Simulation summary

* Hf2TiVSi4 [Pmm2]: DFT-r2SCAN volume 15.8 Å³/atom
* Ta2Nb2TiMoN6 [P-6]: DFT (LDA) volume 10.8 Å³/atom
* A-type La2O3, (0001) in-plane biaxial strain of +3%: revPBE volume 17.4 Å³/atom; vs experiment: unstrained La2O3 (Ia-3): volume = 18.62 Å³/atom (diffraction)
* BeCdSeTe [P3m1, #156]: DFT-PBEsol volume 25.0 Å³/atom
* NbN [P63mc]: DFT-PBE volume 13.3 Å³/atom; vs experiment: NbN (Fm-3m): volume = 10.47 Å³/atom (diffraction)
* GeO6Si2 [C2, #5], (001) in-plane biaxial strain of +2.4%: SevenNet-0 (machine-learned potential) volume 14.2 Å³/atom
* KLaMg2O4 [P4/mmm, #123], (001) in-plane biaxial strain of -1.5%: PET-OMat-S (machine-learned potential) volume 14.6 Å³/atom
* Hf3S8Sn [I-42m, #121]: PET-OMAD-S (machine-learned potential) volume 20.1 Å³/atom
* Co3S4 [Fd-3m], +2% biaxial strain in the (001) plane: DFT-PBEsol volume 14.1 Å³/atom; vs experiment: unstrained Co3S4 (Fd-3m): volume = 14.84 Å³/atom (diffraction)
* Br12CdCs4Pb3 [Im-3m, #229]: MACE-MPA-0 (machine-learned potential) volume 41.6 Å³/atom
* NbO6Sr2Ti [I4/m, #87]: DFT-PBEsol volume 12.4 Å³/atom
* CuScSe4Zn2 [I-42m, #121], (001) in-plane biaxial strain of -3%: DFT-PBE volume 23.6 Å³/atom
* BaPbHf2O6 [Pmm2]: DFT-PBEsol (remark: doubtful) volume 14.2 Å³/atom
* ordered Ge0.5Si0.5C [P-6m2, #187], pressure: 4 GPa: rev-vdW-DF2 volume 13.6 Å³/atom
* B1 CsI: SCAN volume 58.3 Å³/atom; vs experiment: CsI (Pm-3m): volume = 47.62 Å³/atom (diffraction)
* AlCMoTi [P-3m1, #164], (0001) in-plane biaxial strain of +2%: PET-OMat-S (machine-learned potential) volume 14.1 Å³/atom
* BaSnF6 [R-3], +1.5% biaxial strain in the (0001) plane: DFT-PBE (remark: doubtful: the cell may not be fully relaxed) volume 16.2 Å³/atom
* Ti2SiGeO8 [Imm2], -3% biaxial strain in the (001) plane: DFT-PBEsol volume 9.1 Å³/atom
* Ba2O9SrTi3 [P3m1, #156], uniaxial strain ε = +1% along [1-100]: DFT-PBE volume 13.2 Å³/atom
* SnGe3Se3Te [Pm], +0.75% uniaxial strain along [010]: rev-vdW-DF2 volume 25.8 Å³/atom
* MoRu [P-3m1, #164]: SevenNet-l3i5 (machine-learned potential) volume 15.2 Å³/atom
* PbSrTi2O6 [Amm2]: MACE-MPA-0 (machine-learned potential) volume 14.0 Å³/atom
* BaBiHfNaO6 [F-43m, #216]: DFT-PBE (remark: doubtful) volume 14.7 Å³/atom
* PbSi7 [R3m]: DFT-PBEsol volume 22.0 Å³/atom
* NbSnTe4 [P3m1, #156]: PBE+D3(BJ) volume 28.0 Å³/atom
* AlGa2InN6Y2 [P1, #1], (001) in-plane biaxial strain of +1.6%: DFT-PBE volume 14.3 Å³/atom
* rhombohedral KNbO3 [R3m], -1% biaxial strain in the (0001) plane: DFT (LDA) volume 12.3 Å³/atom; vs experiment: unstrained KNbO3 (P4mm): volume = 12.98 Å³/atom (diffraction)
* CoAuAg6In4 [Cm]: DFT (LDA) volume 17.2 Å³/atom
* WSSe [P-3m1], +1.5% biaxial strain in the (0001) plane: PET-OMat-S+D3(BJ) (machine-learned potential) volume 19.2 Å³/atom
* rock salt CV [Fm-3m, #225]: DFT-PBEsol volume 8.8 Å³/atom; vs experiment: volume = 9.14 Å³/atom (diffraction)
* CrO3Y [R-3c, #167], (0001) in-plane biaxial strain of -1%: DFT-PBE volume 11.0 Å³/atom
* AlAs2Ga4InP4 [Cm, #8], (100) in-plane biaxial strain of -2%: DFT-PBEsol volume 21.1 Å³/atom